Calculated properties

Compound  Space group  Case  Functional  Remark  Result  experiment
ZrAg5  P-62m  -  DFT (PBEsol)  -  elastic constant C33 200.7 GPa; elastic constant C44 25.98 GPa; Drude plasma energy (mean over directions) 4.658 eV; Drude plasma energy (in the basal plane) 4.952 eV; Drude plasma energy (along c) 4.006 eV; resistivity times mean free path, ρλ (mean over directions) 11.54 10⁻¹⁶ Ω m²  -
ordered Cs1.5K0.5Te  P-4m2  -  r2SCAN meta-GGA  -  hole mass (harmonic mean over directions) 2.017 m_e  -
Mg2ZnS2Se  Cmc21  -  DFT (PBEsol)  -  hole mass (harmonic mean over directions) 0.579 m_e; shear modulus (Hill average) 20.17 GPa; Young's modulus (Hill average) 54.41 GPa; Poisson's ratio (Hill average) 0.348; longitudinal speed of sound in a polycrystal 5.240 km/s; transverse speed of sound in a polycrystal 2.527 km/s  -
zinc-blende CdTe  F-43m  -  DFT (PBEsol)  without LO-TO splitting  highest zone-center phonon frequency 142 cm-1  highest zone-centre phonon 141 cm⁻¹ (Raman scattering)
Hf3Se4Te2  P-3m1  -  r²SCAN+D3(BJ)  -  volume 27.1 Å³/atom  -
FrAg3S2  P-3m1  -  DFT (PBEsol)  -  hole mass (harmonic mean over directions) 0.553 m_e; shear modulus (Hill average) 7.49 GPa; Young's modulus (Hill average) 18.82 GPa; elastic constant C11 34.56 GPa; elastic constant C12 12.83 GPa  -
Zr3STe5  P3m1  -  vdW-DF3-opt2  -  volume 28.7 Å³/atom  -
rhombohedral KNbO3  R3m  -0.5% biaxial strain in the (10-10) plane  DFT (PBEsol)  -  calculated band gap 2.01 eV  -